Computed values

Calculations on Ga2ZnAgY in I-4m2 with r²SCAN yield an unsigned quadrupole coupling constant (QCC) of Zn of 3.92 MHz, a highest NQR transition frequency for Zn of 1.18 MHz, a Vzz(Ga) of 0.92 ×10²¹ V/m², an asymmetry parameter η of the Ga EFG tensor of 0.23, an unsigned quadrupole coupling constant (QCC) of Ga of 3.81 MHz and a highest NQR transition frequency for Ga of 1.92 MHz.
When NbKO3 (Amm2) is measured, the quadrupole coupling is 23.1 MHz (for Nb, for ⁹³Nb). With r²SCAN, we obtain for tetragonal NbKO3 an unsigned quadrupole coupling constant (QCC) of Nb of 44.3 MHz and a highest NQR transition frequency for Nb of 7.39 MHz.
With r²SCAN+U, we obtain for CrInNa2F8 in Cmmm an unsigned quadrupole coupling constant (QCC) of In of 296 MHz, a highest NQR transition frequency for In of 46.0 MHz, a Vzz(Cr) of -6.98 ×10²¹ V/m², an asymmetry parameter η of the Cr EFG tensor of 0.27, an unsigned quadrupole coupling constant (QCC) of Cr of 25.3 MHz and a highest NQR transition frequency for Cr of 12.8 MHz.
With r²SCAN+rVV10, we obtain for C8H24Cl2N2Si4 in P21/c an unsigned quadrupole coupling constant (QCC) of Cl of 31.9 MHz and a highest NQR transition frequency for Cl of 15.9 MHz.
Calculations on MgLaGe in P4/nmm with r²SCAN yield an unsigned quadrupole coupling constant (QCC) of Mg of 2.02 MHz, a highest NQR transition frequency for Mg of 0.606 MHz, a Vzz(Ge) of 5.20 ×10²¹ V/m², an asymmetry parameter η of the Ge EFG tensor of 0.00, an unsigned quadrupole coupling constant (QCC) of Ge of 24.7 MHz and a highest NQR transition frequency for Ge of 4.11 MHz.
With r²SCAN, we obtain for Na2Sc2TeS6 in C2/m an unsigned quadrupole coupling constant (QCC) of Sc of 3.10 MHz, a highest NQR transition frequency for Sc of 0.649 MHz, a Vzz(Te) of -6.56 ×10²¹ V/m² and an asymmetry parameter η of the Te EFG tensor of 0.49.
With r²SCAN+rVV10, we obtain for BaRb2GeBr6 in P2_1/c an unsigned quadrupole coupling constant (QCC) of Ba of 8.90 MHz, a highest NQR transition frequency for Ba of 4.45 MHz, a Vzz(Ge) of 0.86 ×10²¹ V/m², an asymmetry parameter η of the Ge EFG tensor of 0.18, an unsigned quadrupole coupling constant (QCC) of Ge of 4.08 MHz and a highest NQR transition frequency for Ge of 0.678 MHz.
With r²SCAN, we obtain for SrAu4Al2 in I4/mmm an unsigned quadrupole coupling constant (QCC) of Al of 1.51 MHz and a highest NQR transition frequency for Al of 0.452 MHz.
With r²SCAN, we obtain for Ra2LuRuO6 in Fm-3m an unsigned quadrupole coupling constant (QCC) of O of 3.99 MHz and a highest NQR transition frequency for O of 1.20 MHz.
With r²SCAN, we obtain for ZrHf2Se in Cmcm an unsigned quadrupole coupling constant (QCC) of Zr of 45.4 MHz, a highest NQR transition frequency for Zr of 13.5 MHz, a Vzz(Se) of -3.94 ×10²¹ V/m² and an asymmetry parameter η of the Se EFG tensor of 0.64.
With r²SCAN+rVV10, we obtain for NaCuCrTe3 in P21/m an unsigned quadrupole coupling constant (QCC) of Cu of 11.1 MHz, a highest NQR transition frequency for Cu of 6.36 MHz, a Vzz(Cr) of 0.86 ×10²¹ V/m², an asymmetry parameter η of the Cr EFG tensor of 0.53, an unsigned quadrupole coupling constant (QCC) of Cr of 3.12 MHz and a highest NQR transition frequency for Cr of 1.63 MHz.
With r²SCAN+rVV10, we obtain for SrGeBi in Cmcm an unsigned quadrupole coupling constant (QCC) of Ge of 52.8 MHz, a highest NQR transition frequency for Ge of 8.41 MHz, a Vzz(Bi) of -37.1 ×10²¹ V/m², an asymmetry parameter η of the Bi EFG tensor of 0.36, an unsigned quadrupole coupling constant (QCC) of Bi of 379 MHz and a highest NQR transition frequency for Bi of 62.4 MHz.
With r²SCAN, we obtain for CrHfC in P-62m an unsigned quadrupole coupling constant (QCC) of Cr of 6.63 MHz and a highest NQR transition frequency for Cr of 3.32 MHz.
Calculations on CaMgAuAl in C2/m with r²SCAN yield an unsigned quadrupole coupling constant (QCC) of Mg of 6.82 MHz, a highest NQR transition frequency for Mg of 1.90 MHz, a Vzz(Al) of 1.60 ×10²¹ V/m², an asymmetry parameter η of the Al EFG tensor of 0.23, an unsigned quadrupole coupling constant (QCC) of Al of 5.68 MHz and a highest NQR transition frequency for Al of 1.69 MHz.
With r²SCAN+rVV10, we obtain for K3RbCs2H6 in C2/m an unsigned quadrupole coupling constant (QCC) of Rb of 10.3 MHz and a highest NQR transition frequency for Rb of 5.36 MHz.
Calculations on NaMgGaF6 in P-31c with r²SCAN yield an unsigned quadrupole coupling constant (QCC) of Mg of 3.30 MHz, a highest NQR transition frequency for Mg of 0.990 MHz, a Vzz(Ga) of 1.61 ×10²¹ V/m², an asymmetry parameter η of the Ga EFG tensor of 0.00, an unsigned quadrupole coupling constant (QCC) of Ga of 6.67 MHz and a highest NQR transition frequency for Ga of 3.33 MHz.
With r²SCAN+U, we obtain for VSb2F8 in C2/c an unsigned quadrupole coupling constant (QCC) of Sb of 475 MHz and a highest NQR transition frequency for Sb of 142 MHz.
With r²SCAN+rVV10, we obtain for CsScCl3 in P63/mmc an unsigned quadrupole coupling constant (QCC) of Sc of 25.9 MHz, a highest NQR transition frequency for Sc of 5.55 MHz, a Vzz(Cl) of -2.38 ×10²¹ V/m², an asymmetry parameter η of the Cl EFG tensor of 0.80, an unsigned quadrupole coupling constant (QCC) of Cl of 4.71 MHz and a highest NQR transition frequency for Cl of 2.59 MHz.
Calculations on NaAlH3BP2O10 in C2/c with r²SCAN yield an unsigned quadrupole coupling constant (QCC) of Al of 3.11 MHz, a highest NQR transition frequency for Al of 0.889 MHz, a Vzz(B) of -0.172 ×10²¹ V/m², an asymmetry parameter η of the B EFG tensor of 0.58, an unsigned quadrupole coupling constant (QCC) of B of 0.169 MHz and a highest NQR transition frequency for B of 0.089 MHz.
With r²SCAN, we obtain for Ga5Pd2Mg in Immm an unsigned quadrupole coupling constant (QCC) of Pd of 83.7 MHz and a highest NQR transition frequency for Pd of 22.8 MHz.
Calculations on Tl3Rb2CsCl6 in C2/m with r²SCAN+rVV10 yield an unsigned quadrupole coupling constant (QCC) of Rb of 4.10 MHz and a highest NQR transition frequency for Rb of 2.06 MHz.
With r²SCAN, we obtain for InBa2F8 in P-1 an unsigned quadrupole coupling constant (QCC) of In of 123 MHz and a highest NQR transition frequency for In of 20.2 MHz.
With r²SCAN+rVV10, we obtain for CaSr2As2 in Ibam an unsigned quadrupole coupling constant (QCC) of Ca of 2.09 MHz, a highest NQR transition frequency for Ca of 0.403 MHz, a Vzz(As) of -2.53 ×10²¹ V/m², an asymmetry parameter η of the As EFG tensor of 0.03, an unsigned quadrupole coupling constant (QCC) of As of 19.0 MHz and a highest NQR transition frequency for As of 9.50 MHz.
With r²SCAN, we obtain for NbBi6O12 in R-3 an unsigned quadrupole coupling constant (QCC) of Nb of 5.53 MHz and a highest NQR transition frequency for Nb of 0.921 MHz.
Calculations on Hf3Ni2Zn in P4/mmm with r²SCAN yield an unsigned quadrupole coupling constant (QCC) of Zn of 1.47 MHz and a highest NQR transition frequency for Zn of 0.441 MHz.
With r²SCAN, we obtain for GaAu2CuSc4 in R-3m an unsigned quadrupole coupling constant (QCC) of Ga of 1.78 MHz and a highest NQR transition frequency for Ga of 0.889 MHz.
With r²SCAN, we obtain for AlMn2V6 in C2/m an unsigned quadrupole coupling constant (QCC) of Al of 4.25 MHz and a highest NQR transition frequency for Al of 1.16 MHz.
Calculations on PdRhFe2 in P4/mmm with r²SCAN yield an unsigned quadrupole coupling constant (QCC) of Pd of 43.5 MHz and a highest NQR transition frequency for Pd of 13.1 MHz.
With r²SCAN, we obtain for Ru2CrScC in P4/mmm an unsigned quadrupole coupling constant (QCC) of Cr of 31.2 MHz, a highest NQR transition frequency for Cr of 15.6 MHz, a Vzz(Ru) of 6.70 ×10²¹ V/m², an asymmetry parameter η of the Ru EFG tensor of 0.86, an unsigned quadrupole coupling constant (QCC) of Ru of 74.6 MHz and a highest NQR transition frequency for Ru of 20.2 MHz.
Calculations on SnGaRu2 in P4/mmm with r²SCAN yield an unsigned quadrupole coupling constant (QCC) of Ga of 3.44 MHz, a highest NQR transition frequency for Ga of 1.72 MHz, a Vzz(Sn) of 1.68 ×10²¹ V/m² and an asymmetry parameter η of the Sn EFG tensor of 0.00.
Calculations on Mg2MnTaN4 in P2/m with r²SCAN yield an unsigned quadrupole coupling constant (QCC) of Ta of 2036 MHz and a highest NQR transition frequency for Ta of 436 MHz.
Calculations on Sc4NiPdCu2 in R-3m with r²SCAN yield an unsigned quadrupole coupling constant (QCC) of Pd of 20.3 MHz, a highest NQR transition frequency for Pd of 6.09 MHz and a Vzz(Cu) of 0.03 ×10²¹ V/m².